Simulation summary

1. RbICl2 (space group P63/mmc): PBEsol ΔEf -1.2 eV atom⁻¹ [expt.: RbICl2 (Pnma): formation enthalpy -491.3 kJ/mol (powder, reaction calorimetry with aqueous silver nitrate)]
2. Nb2TiAu2 (space group I4/mmm, tetragonal): PBEsol basal-plane ρλ 9.090 10⁻¹⁶ Ω m², ρ0 × λ (∥ c) 18.07 10⁻¹⁶ Ω m², Poisson's ratio (Voigt–Reuss–Hill average) 0.381
3. TiO2(B) (space group C2/m), +0.75% shear strain between [001] and [010]: PBEsol (remark: without LO-TO splitting) highest optical phonon frequency at Γ 836 cm-1 [expt.: TiO2 (C2/m): highest zone-centre phonon 857 cm⁻¹ (nanostructure, Raman spectroscopy)]
4. Ba2P2O7 (space group C2/m): LDA (remark: doubtful) reciprocal of the direction-averaged inverse hole effective mass 2.777 mₑ
5. Zn2SnSe4 (space group I-4, tetragonal): SevenNet-l3i5+D3(BJ) (machine-learned potential) average volume per atom 25 Å³ per atom
6. Pb3Hf2TiO9 (space group P3m1, trigonal): HSE06 average volume per atom 14 Å³ per atom
7. BaFeSO (space group P21/m, monoclinic): HSE06 average distance from the Fe site to its 2 nearest neighbors 1.914 Å
8. Zr2C (space group P-31m, trigonal): PBEsol lowest zone-centre optic mode frequency (negative when imaginary) 73.05 cm-1
9. MoSi2-type Ti2Pd, -4.5% biaxial strain parallel to (100): LDA lowest zone-centre optic mode frequency (negative when imaginary) 172.8 cm-1
10. Ba2AuSb (space group R-3m, rhombohedral): r²SCAN+D4 theoretical minimum direct band gap 1.244 eV
11. RuTiAl (space group I4mm): PBEsol+SOC total magnetic moment per atom 0.2 μ_B/atom
12. PtLi2In (space group P4/mmm, tetragonal): HISS theoretical bandgap energy 0.0 eV
13. Na2SrGeBr6 (space group R3): PBEsol low-frequency dielectric constant 11
14. MnCoNiZn (space group F-43m, cubic): LDA+SOC total magnetic moment per atom 1.0 μ_B/atom
15. Ru7Al (space group Fm-3m, cubic): LDA density of states N(E) averaged over approximately EF ± 0.2 eV 1.162 states/eV per atom
16. NbMo2Ru9 (space group P-3m1): r²SCAN-L average volume per atom 14 Å³ per atom
17. Ge3S5Se (space group Cm, monoclinic), +3% biaxial strain parallel to (001): SCAN+rVV10 E_strain 8.647 meV/atom, average in-plane stress (σxx + σyy)/2 (tensile > 0) 2.114 GPa
18. CdBe5S4Te2 (space group P3m1, trigonal): PBEsol (remark: doubtful) low-frequency dielectric constant 9
19. Be2CdHgTe4 (space group I-4, tetragonal): r²SCAN0 theoretical bandgap energy 2.9 eV
20. Ba2Mg2TeSe3 (space group Pm, monoclinic): PBEsol reciprocal of the direction-averaged inverse hole effective mass 0.318 mₑ, Hill shear modulus 22.16 GPa, VRH-averaged elastic modulus E 57.07 GPa, maximum zone-centre phonon frequency ω_max of the modelled cell 251.2 cm-1, alloy formation enthalpy from the R3m parent compounds BaMgTe2 and BaMgSe2 7.847 meV/atom, Poisson's ratio (Voigt–Reuss–Hill average) 0.288
21. Sc2In2YN5 (space group R3m, rhombohedral): r²SCAN (remark: without LO-TO splitting) highest optical phonon frequency at Γ 621 cm-1
22. NaAgTe (space group F-43m): PBEsol B0 37 GPa
23. half-Heusler ZrRhBi, +1% biaxial strain parallel to (001): SCAN theoretical bandgap energy 1.2 eV
24. YBiO4 (space group I41/amd, tetragonal): MACE-MPA-0 (machine-learned potential) average volume per atom 16 Å³ per atom
25. Hf2Pt3 (space group I4/mmm): PBEsol density of states N(E) averaged over approximately EF ± 0.2 eV 0.429 states/eV per atom
26. Cu3Au-type MnNi3: rVV10+SOC density of states N(E) averaged over approximately EF ± 0.2 eV 1.062 states/eV per atom, maximum atom-resolved spin moment 3.111 μB, magnitude of the largest atomic orbital magnetic moment 0.025 μB [expt.: ordered moment 3.18 μB (Cu3Au type, ordered, for Mn, 298 K, neutron diffraction)]
27. L12 TiPd3 (space group Pm-3m), +1.5% biaxial strain in the (111) plane, other dimensions held: r²SCAN theoretical bandgap energy 0.0 eV
28. RuTi3CN (space group Amm2, orthorhombic): HSE06 density of states N(E) averaged over approximately EF ± 0.2 eV 0.485 states/eV per atom
29. Sc2Se2S (space group Immm): mBEEF average volume per atom 24 Å³ per atom
30. VTiCN (space group P2/m, monoclinic): PBEsol ΔEf -1.2 eV atom⁻¹
31. HfCuGe (space group P63/mmc, hexagonal): PBEsol lowest zone-centre optic mode frequency (negative when imaginary) 61.77 cm-1
32. Al3P2As (space group P-4m2, tetragonal): GFN1-xTB (tight binding) average volume per atom 21 Å³ per atom